Compound; Space group; Case; measured; Method; Remark; Result
Mg3La3Zn2Al; P-62m; -; -; HSEsol; without LO-TO splitting; highest Γ-point phonon frequency 273 1/cm
CsCuC2; P4/mmm; -; -; rev-vdW-DF2; -; calculated band gap 1.63 eV
Ta4Cr3; P6/mmm; +1.2% axial strain in the [0001] direction; -; DFT-PBEsol; -; "near-Fermi-level density of states (DOS, window half-width ≈ 0.2 eV) 0.772 states/eV per atom; strain energy per atom 2.109 meV per atom; σ (uniaxial, tension positive) 3.894 GPa"
LaCuC2; Amm2; -; -; PET-OMat-S (machine-learned potential); -; incompressibility 123 GPa
LiLa2NbO6; P2_1/c; -; -; DFT-HSE06; -; calculated band gap 5.09 eV
wolframite-type NiMoO4; -; biaxially strained by -2% in the (010) plane; unstrained NiMoO4 (P2/c): band gap 1.7 eV (polycrystal, 295 K, optical reflectance edge); DFT-r2SCAN; not the ground state; calculated band gap 1.26 eV
SiGeTe2I2; P-1; -; -; HSE06+D3(BJ); doubtful: it includes the strain energy of another functional's geometry; SiTeI–GeTeI mixing energy (C2/m endmembers as reference) 0.042 meV per atom
Mg5S2Te3; I-4m2; -; -; DFT-PBEsol; without LO-TO splitting; highest Γ-point phonon frequency 331 1/cm
Ca3MnCuO5; Imm2; -; -; LDA+SOC; -; calculated band gap 0.00 eV
HfRePtSe6; P3m1; -; -; r²SCAN+rVV10; -; cell volume per atom 23.0 Å3/atom
CaIrSn; P4/nmm; +3% biaxial strain in the (001) plane; -; DFT-PBEsol; -; cell volume per atom 23.4 Å3/atom
Ba2La2AgAuSe2Te4; Amm2; -; -; DFT-PBEsol; -; "orientationally averaged effective hole mass (harmonic average) 0.317 m0; polycrystalline shear modulus in the Voigt-Reuss-Hill approximation 24.21 GPa; modulus of elasticity (Hill average) 61.21 GPa; Hill-averaged Poisson ratio 0.264; longitudinal sound speed in the polycrystalline material 3.305 km s⁻¹"
CaAuRuSi2; I-4m2; -; -; rSCAN; -; near-Fermi-level density of states (DOS, window half-width ≈ 0.2 eV) 0.475 states/eV per atom
Pb6S5; C2/m; biaxially strained by +1% in the (001) plane; -; WC; -; near-Fermi-level density of states (DOS, window half-width ≈ 0.4 eV) 0.190 states/eV per atom
Rb2CuAuC4; Pmmm; pressure: 1 GPa; -; Hartree-Fock+SOC; -; lowest optical-branch frequency at the BZ center (negative for an imaginary mode) 28.52 1/cm
rhombohedral KNbO3; -; +3% axial strain in the [11-20] direction; -; BLYP; -; "strain energy per atom 2.070 meV per atom; σ (uniaxial, tension positive) 2.405 GPa"